Calculated properties

PET-OMat-S (machine-learned potential) run on HfPt2Ag (P4/mmm, tetragonal) (remark: without LO-TO splitting) finished: highest zone-center phonon = 174 cm-1
HSE run on La3GaO (P4/mmm) finished: bulk modulus = 58 GPa
N12 run on Sc2AgCu (Cmcm, orthorhombic) finished: calculated band gap = 0.0 eV
GGA-PBEsol run on YCuInGa4 (P4/mmm, tetragonal) finished: bulk modulus = 78 GPa
HSE run on Y2TiInN (P4/mmm), on the lattice of Y2HfInN finished: calculated band gap = 0.0 eV
HSE run on rocksalt cadmium monosulfide, [111] axis strained uniaxially by +0.5% finished: calculated smallest direct gap = 2.555 eV [expt.: unstrained CdS (P63mc): band gap 2.58 eV (at 1.3 K)]
GGA-PBEsol run on MgCu2Zn2O5 (R3m, rhombohedral), constrained to the MgCd2Zn2O5 lattice finished: density of states within about 0.2 eV of the Fermi level = 0.723 states/eV per atom
r²SCAN+D3(BJ) run on BeAg2TiS4 (I-42m, tetragonal) finished: static dielectric constant = 11
GGA-PBEsol run on Nb3CrC4 (Pm-3m, cubic), +2% biaxial strain in (001), no Poisson relaxation finished: density of states within about 0.2 eV of the Fermi level = 0.358 states/eV per atom, spin polarisation near the Fermi level = 1.11 %, largest spin moment on one atom = 1.985 μB, energy relative to the unstrained cell = 19.82 meV/atom, mean in-plane stress, positive in tension = 14.25 GPa
LDA (VWN) run on MgWRh2 (P4/mmm, tetragonal) finished: density of states within about 0.2 eV of the Fermi level = 0.606 states/eV per atom, mean Fermi velocity = 5.613 10⁵ m/s
GGA-PBEsol run on Pb2CdSn2S5 (R-3m, rhombohedral), under biaxial strain of -0.75% in the (0001) plane finished: volume = 24 Å³/atom
BEEF-vdW run on CrFeCoSi (F-43m) finished: density of states within about 0.2 eV of the Fermi level = 0.728 states/eV per atom, mean Fermi velocity = 1.449 10⁵ m/s, spin polarisation near the Fermi level = 99.84 %, largest spin moment on one atom = 1.652 μB